{"compound": "CY", "space_group": "Pna21, No. 33", "method": "r2SCAN+rVV10", "max. atomic moment [μ_B]": 0.08, "μ0M [T]": 0.00, "absolute value of the spin polarization at EF [%]": 0.00}
{"compound": "Fe11Co2Pd3", "space_group": "Pm-3m", "system": "double counting: fixed, bands: r2scan, kelvin: 600", "method": "r2SCAN+DMFT at 600 K with a fixed double counting, paramagnetic", "band gap of the paramagnetic state from DMFT [eV]": 0.0, "maximum persistent local magnetic moment along one axis in the paramagnetic state (DMFT) [μ_B]": 2.46, "largest single-axis instantaneous local moment from dynamical mean-field theory [μ_B]": 2.71}
{"compound": "InIrO", "space_group": "P-3, No. 147", "system": "NSP calculation", "method": "r2SCAN", "density [g/cm^3]": 12.38, "cohesive energy [eV/atom]": 5.00, "Fermi-level density of states [per eV per atom]": 0.299}
{"compound": "IrTa2O7", "space_group": "Pnma", "method": "r2SCAN+rVV10", "enthalpy of formation [eV/atom]": -2.43}
{"compound": "Cr2Mo2Te5", "space_group": "C2/m, No. 12", "method": "r2SCAN+rVV10", "density [g/cm^3]": 7.34, "energy relative to the most stable decomposition products [meV per atom]": 185, "cohesive energy [eV/atom]": 3.74, "Fermi-level density of states [per eV per atom]": 0.31}
{"compound": "Se5Zr3", "space_group": "P-1, No. 2", "method": "r2SCAN+rVV10", "enthalpy of formation [eV/atom]": -1.60}
{"compound": "AgAu5Se3", "space_group": "C2/c, No. 15", "method": "r2SCAN+rVV10", "density [g/cm^3]": 11.58, "energy relative to the most stable decomposition products [meV per atom]": 57, "cohesive energy [eV/atom]": 3.40, "Fermi-level density of states [per eV per atom]": 0.05}
{"compound": "Ti2VFe", "space_group": "Fm-3m", "method": "PBEsol", "net spin moment [Bohr magnetons per atom]": 0.00}
{"compound": "Ni2Pd6Te", "space_group": "Immm", "method": "r2SCAN", "cell volume per atom [Å^3/atom]": 14.9}
{"compound": "ThFe2GaC", "space_group": "Cmcm", "system": "double counting: fixed, bands: r2scan, kelvin: 600", "method": "r2SCAN+DMFT at 600 K with a fixed double counting, paramagnetic", "band gap of the paramagnetic state from DMFT [eV]": 0.0, "maximum persistent local magnetic moment along one axis in the paramagnetic state (DMFT) [μ_B]": 0.99, "largest single-axis instantaneous local moment from dynamical mean-field theory [μ_B]": 2.02}
{"compound": "AlMn2Pt", "space_group": "Pmn21, No. 31", "method": "r2SCAN", "cell volume per atom [Å^3/atom]": 14.3}
{"compound": "FrNiO2", "space_group": "Cmce", "method": "r2SCAN", "enthalpy of formation [eV/atom]": -1.21}
{"compound": "GaZr3N5", "space_group": "P2/m", "method": "r2SCAN", "enthalpy of formation [eV/atom]": -1.40}
{"compound": "CuO3Sn2", "space_group": "P21/c, No. 14", "method": "r2SCAN+rVV10", "density [g/cm^3]": 6.84, "energy relative to the most stable decomposition products [meV per atom]": 73, "cohesive energy [eV/atom]": 4.66, "Fermi-level density of states [per eV per atom]": 0.05}
{"compound": "O3ScSr2", "space_group": "I4mm, No. 107", "method": "r2SCAN", "remark": "the magnetic order is undecided", "max. atomic moment [μ_B]": 0.05, "μ0M [T]": 0.11, "absolute value of the spin polarization at EF [%]": 50}
{"compound": "MnIrB", "space_group": "Pm", "method": "r2SCAN", "net spin moment [Bohr magnetons per atom]": 0.16}
{"compound": "Co2Fe2GeSnTi2", "space_group": "P4mm, No. 99", "method": "r2SCAN", "bulk modulus [GPa]": 163}
{"compound": "Sb5TiY4", "space_group": "R-3m, No. 166", "method": "r2SCAN+rVV10", "cell volume per atom [Å^3/atom]": 27.8}
{"compound": "Fe2HfPd3Sn4Ti3", "space_group": "P42mc, No. 105", "method": "r2SCAN", "enthalpy of formation [eV/atom]": -0.51}
{"compound": "(111) CoFe7Rh6 surface", "space_group": "P4/mmm, No. 123", "method": "r2SCAN", "surface energy per unit area [J/m2]": 2.26}
{"compound": "(10-11) CN4Zr2 surface", "space_group": "P-3m1, No. 164", "method": "r2SCAN", "ionization energy [eV]": 5.61}
{"compound": "Br9Cs3Sb2", "space_group": "P-3m1, No. 164", "system": "start: r²SCAN", "experimental value": "optical gap = 2.66 eV (powder, exciton absorption peak)", "method": "G0W0@r2SCAN", "min. Eg^dir (G0W0, r2SCAN start) [eV]": 3.27, "Eg,dir − Eg (G0W0 on r2SCAN) [eV]": 0.12}
{"compound": "Au2O5Ru", "space_group": "C2/m, No. 12", "method": "r2SCAN", "cell volume per atom [Å^3/atom]": 14.5}
{"compound": "Ba2CuO8PtY2", "space_group": "Pnma, No. 62", "method": "r2SCAN+U", "modulus of rigidity [GPa]": 67, "Young modulus [GPa]": 171}
{"compound": "GeS6Ti2Zn", "space_group": "I41/amd, No. 141", "method": "r2SCAN+rVV10", "enthalpy of formation [eV/atom]": -1.12}
{"compound": "CoVWN4", "space_group": "P2/m", "method": "r2SCAN", "max. atomic moment [μ_B]": 2.31, "μ0M [T]": 0.00, "absolute value of the spin polarization at EF [%]": 0.00, "energy of the lowest non-ferromagnetic order relative to the ferromagnetic state [meV per magnetic atom]": -43.3}
{"compound": "Hg2Ni2O7", "space_group": "Fd-3m, No. 227", "method": "r2SCAN", "density [g/cm^3]": 8.92, "energy relative to the most stable decomposition products [meV per atom]": 147, "cohesive energy [eV/atom]": 3.23, "Fermi-level density of states [per eV per atom]": 0.34}
{"compound": "MnTiTe2", "space_group": "Pc", "method": "r2SCAN+rVV10", "cell volume per atom [Å^3/atom]": 26.5}
{"compound": "CFe2GeTh", "space_group": "Cmcm, No. 63", "system": "double counting: fixed, bands: pbesol, kelvin: 600", "method": "PBEsol+DMFT at 600 K with a fixed double counting, paramagnetic", "band gap of the paramagnetic state from DMFT [eV]": 0.0, "correlation-induced mass enhancement calculated with DMFT": 2.00, "DMFT electronic specific heat coefficient per formula unit [mJ/(mol K²)]": 27.9, "maximum persistent local magnetic moment along one axis in the paramagnetic state (DMFT) [μ_B]": 0.85, "largest single-axis instantaneous local moment from dynamical mean-field theory [μ_B]": 1.99}
{"compound": "Ga3Si2Ti", "space_group": "Pmma, No. 51", "method": "r2SCAN", "enthalpy of formation [eV/atom]": -0.24}
{"compound": "Ca4Cu2Sn5Zn", "space_group": "Pm, No. 6", "method": "r2SCAN", "net spin moment [Bohr magnetons per atom]": 0.00}
{"compound": "CoMo8W7", "space_group": "Pm-3m, No. 221", "method": "r2SCAN", "bulk modulus [GPa]": 284}